RbCuUS3 (Cmcm): calculated and measured properties

Volume
- expt.: 24.64 Å³/atom (153 K, diffraction)
- calculated, r2SCAN meta-GGA: 25.27 Å³/atom